Benchmark for low-pressure Mg3BN3

### Volume
| source | value | notes |
|---|---|---|
| HSE06 | 12.37 Å³/atom | calculated |
| r²SCAN | 12.37 Å³/atom | calculated |
| PET-OMat-S (machine-learned potential) | 12.67 Å³/atom | calculated |
| PBE0 | 12.37 Å³/atom | calculated |
| mBEEF | 12.28 Å³/atom | calculated |
| PBEsol | 12.4 Å³/atom | calculated |
| PBE | 12.68 Å³/atom | calculated |
| LDA | 11.99 Å³/atom | calculated |
| WC | 12.64 Å³/atom | calculated |
| AFQMC on the volume (with the RPA's size correction) | 12.49 Å³/atom | calculated |
| rev-vdW-DF2 | 12.77 Å³/atom | calculated |
| r²SCANh | 12.3 Å³/atom | calculated |
| SOGGA | 12.35 Å³/atom | calculated |
| the RPA on the volume (on r²SCAN's orbitals) | 12.38 Å³/atom | calculated |
| expt. | 12.46 Å³/atom | diffraction |